Computed values

Formula	Space group	Case	Theory	Result	observed
CrSnO$_2$	P6$_3$/mmc, #194	-	GGA-PBEsol	average volume per atom 13.1 Å³/atom	-
ordered Zr$_{0.5}$Ti$_{0.5}$	P$\bar{3}$m1, #164	m/n superlattice, m = 4, n = 4	PET-OMat-S (machine-learned potential)	average volume per atom 20.4 Å³/atom	-
V$_4$NbSi$_4$	I4/m, #87	-	PET-OMat-S (machine-learned potential)	formation energy from the elements -0.12 eV per atom	-
chalcopyrite ZnSiAs$_2$	I$\bar{4}$2d, #122	-	r²SCAN	computed band-gap energy 1.43 eV	band gap 1.75 eV
Ti$_2$In$_2$N	R$\bar{3}$m, #166	-	r²SCAN	lattice parameter a 3.131 Å; cell parameter along the c axis 29.06 Å; crystallographic density D$_x$ 6.852 g/cm3; ⟨d$_{NN}$⟩ 2.395 Å	-
Hf$_2$ZrTaSi$_2$	Fmm2, #42	-	GGA-PBEsol	bulk elastic modulus 163 GPa	-
PbLaO$_2$F	P2$_1$/m, #11	-	GGA-PBEsol	crystallographic density D$_x$ 6.787 g/cm3; ⟨d$_{NN}$⟩ 2.376 Å; lattice parameter a 6.661 Å; b lattice parameter 3.928 Å; cell parameter along the c axis 7.869 Å; conventional-cell β 109.3 degrees	-
Rh$_5$Co	P4/mmm, #123	-	GGA-PBEsol	formation energy from the elements 0.03 eV per atom	-
Cr$_2$GaC	R3m, #160	-	GGA-PBEsol	bulk elastic modulus 208 GPa	Cr2GaC (P63/mmc): bulk modulus 188 GPa (powder, synchrotron XRD in a diamond anvil cell to 50 GPa)
In$_2$SnTe$_4$S	P1, #1	-	HSE	electron effective mass 0.19 mₑ	-
LaCuOTe	P4/nmm, #129	lattice parameters set to AcCuOTe values	HISS	computed min. direct gap 2.780 eV	unstrained LaCuOTe (P4/nmm): band gap 2.31 eV (298 K, bulk sample)
LaSbO$_4$	I4$_1$/a, #88	-	r²SCAN	wavenumber of the lowest-lying optical phonon at the Brillouin zone centre (negative if imaginary) 85.10 cm^-1	-